First-principles data

In3GaSe2S2 (R3m) by PET-OMat-S+D3(BJ) (machine-learned potential) (remark: without LO-TO splitting) → highest zone-center phonon frequency 285 cm-1
Sn₃O₄ (Pbam) by r2SCAN → lowest optical phonon at the zone centre (negative if imaginary) 55.23 cm⁻¹, mean lattice thermal conductivity at 300 K 6.569 W/(m K), mean lattice thermal conductivity at 300 K with a single isotope of each element 6.684 W/(m K)
La₂NiZn (Amm2) by AM05 → volume 24 Å³/atom
FeGa (Pm3̄m) by SCAN → density of states within about 0.2 eV of the Fermi level 0.963 states/eV per atom, mean Fermi velocity 3.720 10⁵ m/s, spin polarisation near the Fermi level -72.80 %, largest spin moment on one atom 2.381 μB
B₅N₃PAs (Imm2) by r2SCAN → formation energy -0.3 eV/atom
Ti₅Si (Cmmm) by r2SCAN → density of states within about 0.2 eV of the Fermi level 1.005 states/eV per atom
white tin (Sn), biaxial ε_∥ = +1.6%, (100) plane by MACE-MPA-0 (machine-learned potential) (remark: without LO-TO splitting) → highest zone-center phonon frequency 110 cm-1; vs experiment: unstrained Sn (β-Sn, I41/amd): highest zone-centre phonon = 132.5 cm⁻¹ (Γ5 mode, neutron scattering)
Mg₂AgGaTe₄ (I4̄2m) by PET-OMAD-S (machine-learned potential) → bulk modulus 39 GPa
ZrRhAuZn (I4̄m2) by AM05 → mean Fermi velocity 1.896 10⁵ m/s
zinc-blende ZnS (F-43m) by HSE06 → volume 20 Å³/atom; vs experiment: volume = 19.09 Å³/atom (diffraction)
moganite (SiO₂), biaxial ε_∥ = -1.5%, (100) plane by BKS (force field) → volume 12 Å³/atom; vs experiment: unstrained SiO2 (C2/c): volume = 12.67 Å³/atom (298 K, diffraction)
PdCd₃ (Fmmm) by r2SCAN → density of states within about 0.4 eV of the Fermi level 0.281 states/eV per atom, highest zone-centre vibration of the computed cell 170.9 cm⁻¹